{"compound": "Cu2Ni5Mn", "space_group": "No. 139", "system": "external pressure of 4 GPa", "method": "GGA-PBEsol", "length of lattice vector a [Å]": 3.503, "unit-cell parameter c [Å]": 13.79, "density [g/cm³]": 9.331, "average nearest-neighbor distance [Å]": 2.448, "shortest Ni–neighbor distance in the first coordination shell [Å]": 2.442, "d_max from Ni to its first coordination shell [Å]": 2.479}
{"compound": "La2P", "space_group": "No. 139", "method": "r²SCAN", "length of lattice vector a [Å]": 4.392, "unit-cell parameter c [Å]": 17.05, "density [g/cm³]": 6.236, "average nearest-neighbor distance [Å]": 3.107, "shortest La–neighbor distance in the first coordination shell [Å]": 3.106, "d_max from La to its first coordination shell [Å]": 3.204}
{"compound": "urea phase IV (CH4N2O)", "system": "external pressure of 1 GPa", "method": "rVV10", "remark": "doubtful", "length of lattice vector a [Å]": 3.625, "lattice constant b [Å]": 7.196, "volume strain ε_V [%]": -5.556}
{"compound": "Bi2Ba3O7", "space_group": "No. 139", "method": "r²SCAN", "length of lattice vector a [Å]": 4.378, "unit-cell parameter c [Å]": 22.18, "density [g/cm³]": 7.357, "average nearest-neighbor distance [Å]": 2.328}
{"compound": "Tb3TlRb2S6", "space_group": "No. 12", "system": "external pressure of 0.5 GPa", "method": "GGA-PBEsol", "length of lattice vector a [Å]": 6.932, "lattice constant b [Å]": 12.01, "unit-cell parameter c [Å]": 7.804, "density [g/cm³]": 5.591, "average nearest-neighbor distance [Å]": 2.854, "shortest Tl–neighbor distance in the first coordination shell [Å]": 3.217}
{"compound": "Cu2LaAsP", "space_group": "No. 63", "method": "r²SCAN", "length of lattice vector a [Å]": 5.643, "lattice constant b [Å]": 11.29, "unit-cell parameter c [Å]": 5.610, "density [g/cm³]": 6.913, "average nearest-neighbor distance [Å]": 2.528}
{"compound": "CoPt2Cu2Al", "space_group": "Fmm2", "system": "at 3 GPa", "method": "GGA-PBEsol", "length of lattice vector a [Å]": 4.656, "lattice constant b [Å]": 7.703, "unit-cell parameter c [Å]": 8.788, "density [g/cm³]": 12.71, "average nearest-neighbor distance [Å]": 2.396, "shortest Pt–neighbor distance in the first coordination shell [Å]": 2.545}
{"compound": "C14H8N2", "space_group": "No. 4", "measured": "a = 3.78, b = 11.368, c = 12.089 Å (single crystal, 173 K, single-crystal diffraction, on the paper's own axes)", "method": "r²SCAN+D3(BJ)", "remark": "doubtful: two programs disagree under rVV10", "length of lattice vector a [Å]": 3.750}
{"compound": "SnGe2SSe5", "space_group": "No. 8", "system": "+0.8% biaxial strain parallel to (001)", "method": "HSE06+D3", "length of lattice vector a [Å]": 6.345, "lattice constant b [Å]": 10.96, "unit-cell parameter c [Å]": 6.255, "density [g/cm³]": 5.276, "average nearest-neighbor distance [Å]": 2.513, "shortest Se–neighbor distance in the first coordination shell [Å]": 2.536}
{"compound": "Au2Rh3IrLa4", "space_group": "No. 8", "method": "r²SCAN", "length of lattice vector a [Å]": 8.008, "lattice constant b [Å]": 7.884, "unit-cell parameter c [Å]": 7.629, "density [g/cm³]": 10.37, "average nearest-neighbor distance [Å]": 2.785, "∠(a, c) of the conventional cell [degrees]": 105.3}
{"compound": "GaAl3P2As2", "space_group": "Amm2", "method": "HSE", "length of lattice vector a [Å]": 3.945, "lattice constant b [Å]": 7.886, "unit-cell parameter c [Å]": 11.15, "density [g/cm³]": 3.470, "average nearest-neighbor distance [Å]": 2.401, "shortest Ga–neighbor distance in the first coordination shell [Å]": 2.393}
{"compound": "Sc2MgN", "space_group": "No. 194", "method": "r²SCAN", "length of lattice vector a [Å]": 3.238, "unit-cell parameter c [Å]": 15.76, "density [g/cm³]": 2.976, "average nearest-neighbor distance [Å]": 2.482, "shortest Mg–neighbor distance in the first coordination shell [Å]": 3.238, "d_max from Mg to its first coordination shell [Å]": 3.305}